- CuRhF6 (R-3): HSE06 calculated band gap 1.43 eV
- NaLiCoN (Pmmm): r2SCAN linear response magnon bandwidth by linear response 589 meV, Curie-Weiss temperature by linear response -1164 K, magnon speed by linear response 303.3 km/s, mean-field Néel temperature by linear response 1474 K
- B2SeS (P2/m): r2SCAN+rVV10 formation energy -0.35 eV/atom
- PbSbO2Br (Cmcm): r2SCAN+rVV10 density 7.45 g/cm³, energy above competing phases -64 meV/atom, cohesive energy 4.01 eV/atom
- Sr4NiCoFe2O12 (R3m): r2SCAN volume 11.1 Å³/atom
- layered LiFeO2, element: Fe: PBEsol+U+V (U and V by linear response) band gap by PBEsol+U+V 2.09 eV
- Tl4TeO5 (P-1): r2SCAN+rVV10 formation energy -0.97 eV/atom
- SrNiRuO6 (P312): r2SCAN+U density 4.90 g/cm³, energy above competing phases 72 meV/atom
- Sr2BC2N2(CN) (Cm): HSE06 calculated band gap 1.25 eV
- FeNbI6 (P-31m), double counting: fixed, kelvin: 600: PBEsol+DMFT at 600 K with a fixed double counting magnetic ions' share of the states at the poorer edge of the gap by DMFT, taken as 0 if there is no gap or a wide band sets it 0.0 %
- Cu2B3S4 (R3m): PBE volume 14.5 Å³/atom
- BaPt3Al4 (P4/mmm): r2SCAN formation energy -0.98 eV/atom
- AgInPo2 (I-42d): HSE06 volume 37.5 Å³/atom
- RbCoGe2O6 (P-31m): r2SCAN+rVV10 density 4.59 g/cm³, cohesive energy 4.94 eV/atom
- Cs4PbMnSe4 (I-4): PBE magnetic moment 0.00 μB/atom
- SeOBr2 (P2_1/c): r2SCAN+D4 volume 28.6 Å³/atom
- Cs3PdH5 (P4/mbm): r2SCAN magnetic moment 0.00 μB/atom
- O3-NaTiS2 (R-3m): r2SCAN volume 18.4 Å³/atom [observed: volume 17.87 Å³/atom (diffraction)]
- CsMnBr3 (Pm-3m): r2SCAN+U+rVV10 formation energy -1.62 eV/atom
- BaZnP2O7 (C2): r2SCAN electronic permittivity by r2SCAN 2.67
- Cs3Co2O5 (P2_1): r2SCAN+U density 4.91 g/cm³, energy above competing phases 31 meV/atom
- FeF2 (P31m): PBE largest atomic moment 3.40 μB, magnetisation 0.00 T, lead of parallel spins over the best other order -9.9 meV per magnetic atom [observed: FeF2 (P42/mnm): ordered moment 4 μB (for Fe, 23 K); FeF2 (amorphous): saturation moment per atom 1.3 μB (film, approximate; saturated at high field, below 21 K, magnetization)]
- KAg3Cu2S3 (P6_3/mcm): r2SCAN+rVV10 magnetic moment 0.00 μB/atom
- Mn2O3 (Ibca), double counting: following, kelvin: 600: PBEsol+DMFT at 600 K magnetic ions' share of the states at the poorer edge of that gap 65 %
- Mg2Mn2AsBr5 (Cmmm): r2SCAN+U+rVV10 magnetic moment 0.00 μB/atom
- LaMoN3 (P4mm): r2SCAN+D4 magnetic moment 0.00 μB/atom
- ThMn2P2 (I4/mmm): r2SCAN largest atomic moment 3.08 μB, magnetisation 0.00 T, size of the spin polarisation at Fermi level 0.0 %, lead of parallel spins over the best other order -78.4 meV per magnetic atom
- orthorhombic LiGaS2: r2SCAN+D4 volume 19.8 Å³/atom [observed: volume 20.01 Å³/atom (diffraction)]
- Fe2B2O5 (P-1): PBE largest atomic moment 3.36 μB, magnetisation 0.00 T, lead of parallel spins over the best other order -11 meV per magnetic atom
- Cs2PbCu4S4 (C2/m): r2SCAN density 5.62 g/cm³, energy above competing phases 48 meV/atom, cohesive energy 3.53 eV/atom
- KBiCl2F6 (P63/mmc): DD-RSH-CAM with spin-orbit coupling calculated band gap 5.90 eV
- BaFe2O4 (P6322): r2SCAN+U fit to orders magnon bandwidth by the fit to orders 144 meV, Curie-Weiss temperature by the fit to orders -1457 K, magnon speed by the fit to orders 46.4 km/s, mean-field Néel temperature by the fit to orders 1402 K